DFT results

formula	space group	case	method	theoretical minimum vertical band gap [eV]	expt.
AlN	Fm-3m	at 3 GPa	GW (G0W0 from PBEsol)	7.313	AlN (F-43m): smallest direct gap 5.93 eV (film, spectroscopic ellipsometry)
Ga$_2$B$_3$N$_3$As$_2$	Cm, no. 8	pressure: 6 GPa	PBE0@PBE	2.626	-
CdZnTe2	R3m	-	PW91	0.666	-
Na2H6SnS6	-	sheet	DFT-r2SCAN	3.185	-
ordered YSc$_{0.5}$Al$_{0.5}$N$_2$	R$\bar{3}$m, no. 166	+0.5% biaxial strain parallel to (10$\bar{1}$0)	DFT-r2SCAN	1.717	-
rock salt cesium fluoride	Fm$\bar{3}$m, no. 225	-	LAK	6.045	-
tetragonal potassium niobium oxide	-	-1% uniaxial deformation along [100]	DFT-PBE	2.364	-
AgBiPCl	Pmn2$_1$, no. 31	+1.5% uniaxial deformation along [100]	PBE0	1.556	-
SnSi$_2$O$_6$	C222, no. 21	-	DFT-HSE06	5.115	-
ordered Mg$_{0.5}$Zn$_{0.5}$F$_2$	Cmmm, no. 65	-	DFT (LDA)	4.917	-
cubic hafnia	-	-	GW (G0W0 from PBE)	5.418	HfO2 (phase not stated): smallest direct gap 5.9 eV
In2AlAs2Sb	P3m1	at 4 GPa	PBE0	0.979	-
wurtzite ZnS	P63mc	+1.2% biaxial strain in the (0001) plane	DFT (LDA)	1.777	unstrained ZnS (P63mc): band gap 3.87 eV
KGe$_3$P$_3$	Pmc2$_1$, no. 26	+2.4% biaxial strain parallel to (001)	DFT (LDA)	1.024	-
AlBNP	P$\bar{6}$m2, no. 187	+1% biaxial strain parallel to (0001)	PBE+D3	0.600	-
ScSbSeTe2	-	sheet	DFT-PBE	0.981	-